platinum silicide (Pt2Si) (I4/mmm) by HSE06 hybrid DFT → enthalpy of formation -0.8 eV/atom; vs experimental value: formation enthalpy = -190 kJ/mol (298.15 K, calorimetry)
yttrium manganese oxide (YMnO3) (P63cm) by optB86b-vdW → enthalpy of formation -2.9 eV/atom
Cu3Au-type Au3Pd by r²SCANh → enthalpy of formation -0.1 eV/atom; vs experimental value: Au3Pd (alloy, Fm-3m): formation enthalpy = -32 kJ/mol (298 K, direct reaction calorimetry)
tetradymite-type Sb2Te2Se (R-3m) by AM05 → enthalpy of formation -0.2 eV/atom
Al2Mg3Si3O12 (Ia-3d) by PBE0 → enthalpy of formation -3.0 eV/atom; vs experimental value: formation enthalpy = -6290.8 kJ/mol (pyrope, 298 K, calorimetric)
Ni3Sn-type Al3La by RPBE → enthalpy of formation -0.4 eV/atom; vs experimental value: formation enthalpy = -176 kJ/mol (powder, direct calorimetry)
PrNi5 (P6/mmm) by r²SCAN+D3 → enthalpy of formation -0.2 eV/atom; vs experimental value: formation enthalpy = -160.6 kJ/mol (CaCu5 type)
NaClO3 (P213) by BLYP → enthalpy of formation -0.6 eV/atom; vs experimental value: formation enthalpy = -0.7583 eV/atom (cubic)
La2O2Te (I4/mmm) by r²SCAN+D3 → enthalpy of formation -3.3 eV/atom
TiLi2GeO5 (P4/nmm) by r²SCANh → enthalpy of formation -2.6 eV/atom
gallium molybdenum sulfide (GaMo4S8) (F-43m) by optB88-vdW → enthalpy of formation -0.9 eV/atom
cubic CeO2 by optB86b-vdW → enthalpy of formation -3.6 eV/atom; vs experimental value: formation enthalpy = -1088.7 kJ/mol (cerianite, 298.15 K)
ScAg2 intermetallic (I4/mmm), using the r²SCAN-relaxed structure by RPA → enthalpy of formation -0.3 eV/atom
barium tin sulfide (Ba8Sn4S15) (Pca21) by DFT (PBE) → enthalpy of formation -1.5 eV/atom
matlockite-type PbBrF by OFR2 → enthalpy of formation -1.7 eV/atom
gadolinium scandium sulfide (GdScS3) (Pnma) by DFT (PBEsol) → enthalpy of formation -2.1 eV/atom
hexagonal FeGe (P6/mmm) by revPBE → enthalpy of formation -0.1 eV/atom
barium manganese oxide (BaMnO3) (P63mc) by r2SCAN meta-GGA → enthalpy of formation -2.6 eV/atom
Zr2Co intermetallic (I4/mcm) by DFT (PBEsol) → enthalpy of formation -0.3 eV/atom; vs experimental value: formation enthalpy = -79.19 kJ/mol (298 K, direct synthesis calorimetry)
tantalum chloride (TaCl4) (C2/m) by HSE06 hybrid DFT → enthalpy of formation -1.4 eV/atom; vs experimental value: formation enthalpy = -705 kJ/mol (monoclinic, 298 K)
orthorhombic Ag2SO4 by PBE+D3 → enthalpy of formation -0.8 eV/atom; vs experimental value: formation enthalpy = -716 kJ/mol (298.15 K, evaluated thermochemical table)
L12 PtFe3 by rVV10 → enthalpy of formation 0.0 eV/atom
cesium silver vanadium sulfide (Cs2AgVS4) (Fddd) by r²SCAN+rVV10 → enthalpy of formation -1.2 eV/atom
Cs2Hg3I8 (Cm) by vdW-DF3-opt2 → enthalpy of formation -0.7 eV/atom
type-I clathrate K4Si23 by DFT (PBE) → enthalpy of formation 0.0 eV/atom
EuKGeS4 (P21) by optB86b-vdW → enthalpy of formation -1.2 eV/atom
yttrium nickel antimonide (YNiSb) (F-43m) by r²SCANh → enthalpy of formation -1.1 eV/atom
cesium thulium zinc telluride (CsTmZnTe3) (Cmcm) by LAK → enthalpy of formation -1.2 eV/atom
strontium manganese arsenide (SrMn2As2) (P-3m1) by B3LYP → enthalpy of formation -1.0 eV/atom
Sc5Pb3 intermetallic (P63/mcm) by optB86b-vdW → enthalpy of formation -0.5 eV/atom; vs experimental value: formation enthalpy = -490 kJ/mol (give or take 0.03, by direct synthesis calorimetry)
ErSi (Cmcm) by AM05 → enthalpy of formation -0.9 eV/atom
matlockite-type SrClF (P4/nmm) by B3LYP → enthalpy of formation -3.5 eV/atom